According to DFT (LDA), the neutral Si vacancy (site 4 of 4) in Ge₂Si in P3m1, trigonal (48-atom supercell) (remark: doubtful) has a total spin magnetic moment of the cell of 0.000 μB. According to DFT-PBEsol, the (110) surface of Cr (elemental chromium) in Im3̄m, cubic (10.0 Å thick) (remark: doubtful) has an average nearest-neighbor distance of 2.384 angstrom, a slab thickness between the outermost nuclei of 7.822 angstrom and a minimum distance between any two atoms of 2.370 angstrom. At the DFT-PBE level, an Al dopant on a Si site in willemite-II trisilicon tetranitride in I4̄3d, cubic (substitution level 1/12) shows a lattice constant a of 6.521 angstrom, an average of the 4 shortest interatomic distances from the doping site of 1.868 angstrom and a relative change in volume per atom of 1.544 %. At the PBE+D3(BJ) level, a neutral Ag antisite on the Li site in NaLiAg₂Cl₄ in Pmm2, orthorhombic (pure-element reservoirs, 32-atom supercell) (remark: doubtful: it includes the strain energy of another functional's geometry) shows a formation energy E_f of 2.9 eV. At the DFT-PBEsol level, the (010) surface of Ti2VCN2 in Immm (6.2 Å film) shows an average nearest-neighbor distance of 2.024 angstrom, a slab thickness between the outermost nuclei of 4.295 angstrom and a minimum distance between any two atoms of 1.891 angstrom. At the DFT (LDA) level, a neutral Se antisite on the S site (site 2 of 2) in Cu₂In₂S₃Se in C2, monoclinic (32-atom supercell) shows a calculated HOMO-LUMO gap of 0.026 eV. According to DFT-PBEsol, an isolated sheet of Ti₂WSe₃Te₃ has an average nearest-neighbor distance of 2.582 angstrom, a thickness between the outermost atoms of 3.412 angstrom, a lattice constant a of 6.046 angstrom, an avg. distance from Ti to its 6 NNs of 2.658 angstrom and an avg. distance from W to its 6 NNs of 2.621 angstrom. According to DFT-PBE, a Cd dopant on an Al site (site 1 of 2) in ZnAl₂Se₄ (zinc aluminum selenide) in I4̄, tetragonal (substitution level 1/10) has a lattice constant a of 5.611 angstrom, a lattice constant c of 11.15 angstrom, an average of the 4 shortest interatomic distances from the doping site of 2.646 angstrom and a relative change in volume per atom of 0.832 %. According to DFT-PBE, a MoGeSi(110) slab in I4mm, tetragonal (11.6 Å thick) has an average nearest-neighbor distance of 2.584 angstrom, a slab thickness between the outermost nuclei of 9.494 angstrom and a minimum distance between any two atoms of 2.514 angstrom. At the DFT-PBEsol level, a FeNiB(110) slab in Fmmm, orthorhombic (5.3 Å thick) (remark: doubtful) shows a max. atomic spin moment m_s of 2.625 μB. According to DFT (LDA), Cu substituting for Ir in Ru5Ir in R32 (1 in 4) (remark: doubtful: it includes the strain energy of another functional's geometry) has a substitution energy E_sub of 1.3 eV. At the DFT (r2SCAN) level, HfZr₂TiO₈ in I4̄, tetragonal shows an electron effective mass of 2.75 m_0. When ZnS0.4Se0.6 (alloy, F-43m) is measured, the band gap is 2.83 eV (film, optical transmittance). According to PBE+D3(BJ), Zn5S2Se3 in I-4m2 has a calculated E_g of 1.4 eV. According to DFT-PBE, a Ge₅S₂Te₃(010) slab in Cm, monoclinic (8.0 Å thick) has a VBM depth below vacuum of 4.7 eV. At the r2SCAN+D3(BJ) level, a Ti dopant on a Sc site (site 3 of 3) in Sc₅GaN₆ in P3̄m1, trigonal (substitution level 1/20) (remark: doubtful) shows a substitution energy E_sub of 0.3 eV. At the DFT-PBE level, MgNiH2 in P4/mmm (under +1% of biaxial strain in the (001) plane (on the ordered crystal's own axes)) shows a DOS near E_F (about ±0.4 eV) of 0.178 states/eV per atom. At the DFT-PBEsol level, a BiSbTe(112̄0) slab in P3m1, trigonal (6.6 Å thick) shows an E_vac − E_CBM of 4.1 eV. At the DFT-PBEsol level, EuAg₄Au in Cmmm, orthorhombic shows a total magnetic moment per atom of 1.2 μ_B/atom. According to r2SCAN+rVV10, the (010) surface of IrPdSi2 in Pmn21 (10.8 Å film) has a WF of 5.1 eV. In the lab, Ga0.75Al0.25As (alloy, F-43m) shows a band gap of 1.81 eV (film, 300 K, direct, reflectivity). At the HSE06@PBE level, a Ga₃AlAs₄(010) slab in Cm, monoclinic (10.2 Å thick) shows a calculated direct band gap of 1.566 eV. At the PBE+D3(BJ) level, SnPbSi4C5Ge in Cm (remark: doubtful: it includes the strain energy of another functional's geometry) shows an E_form of 0.4 eV/atom. According to MACE-MPA-0+D3(BJ) (machine-learned potential), YLu₃O₆ in R3, rhombohedral has a V/N of 14 Å³ per atom. According to DFT (r2SCAN), CuInSnO₄ in Imma, orthorhombic has a lattice constant a of 6.077 angstrom, a b of 6.421 angstrom, a lattice constant c of 9.186 angstrom, a ρ of 6.691 g cm⁻³, an average nearest-neighbor distance of 2.060 angstrom and an avg. distance from Sn to its 4 NNs of 2.033 angstrom. At the PW91 level, a CdMnSe₂(112̄0) slab in R3m, rhombohedral (8.6 Å thick) shows a max. atomic spin moment m_s of 4.227 μB.